Calculated properties

Crystal & Space group & System & Theory & Remark & Magnetic moment [μB/atom] & experiment \\
\hline
TiNb3S4Se4 & P3m1 & at 3 GPa & HISS & - & 0.2 & - \\
uranium diarsenide & No. 62 & - & DFT-HSE06 & - & 0.7 & - \\
PuMg2 & No. 227 & - & DFT-r2SCAN & - & 2.1 & - \\
SmSeF & No. 166 & - & DFT-PBEsol & - & 1.7 & - \\
EuCo4P3 & No. 123 & -1% (001) biaxial strain & DFT-HSE06 & - & 0.9 & - \\
WV2S2Se4 & P3m1 & +1.5% shear strain between [11-20] and [1-100] & N12 & - & 0.1 & - \\
VAu3 & Pm-3m & - & DFT-PBEsol & - & 0.8 & - \\
TiCoNi2Ge2 & No. 99 & same cell size and shape as TiPdNi2Ge2 & HISS & - & 0.6 & - \\
FeCoPdNi & P2/m & - & AM05 & - & 1.4 & FeCoPdNi (alloy, Fm-3m): saturation moment per atom 1.453 μB (50 K, isothermal magnetization) \\
RbMnBiCl6 & No. 149 & same cell size and shape as CsMnBiCl6 & r²SCAN0 & - & 0.6 & - \\
NpRh2Ge2 & No. 139 & under uniaxial strain of +1.5% in the [001] direction & PBEsol+SOC & - & 0.7 & - \\
PtRuF6 & No. 149 & - & DFT-r2SCAN & - & 0.0 & - \\
Co2Pt2NiAl & C2/m & +3% uniaxial strain along [001] & DFT-r2SCAN & doubtful: the cells may be in different spin or electronic states, so their differences needn't come from the stated change & 0.7 & - \\
CrAu2 & No. 139 & - & r²SCAN+rVV10 & - & 0.0 & - \\
WMn4 & No. 87 & - & DFT-PBEsol & - & 0.9 & - \\
WMoIr2Co4 & No. 38 & +1% (001) biaxial strain & DFT-PBEsol & - & 0.2 & - \\
Fe3Ni & No. 71 & under an applied pressure of 8 GPa & DFT-r2SCAN & - & 2.2 & - \\
plutonium trichloride & - & atomically thin sheet & DFT-PBEsol & - & 1.2 & - \\
ZrMo2Mn & F-43m & on the lattice of TiMo2Mn & AM05 & - & 0.0 & - \\
V9O17 & P-1 & - & DFT-PBEsol & - & 0.4 & - \\
Zr3Ru2Fe & No. 123 & under an applied pressure of 12 GPa & SCAN+rVV10 & - & 0.1 & - \\
Ti2MnPt2CoAl2 & No. 5 & - & DFT-r2SCAN & not the ground state & 0.2 & - \\
LuCu2O4 & No. 88 & - & DFT-PBEsol & - & 0.1 & - \\
TmBi2O4Cl & No. 123 & - & LDA+U & - & 0.2 & - \\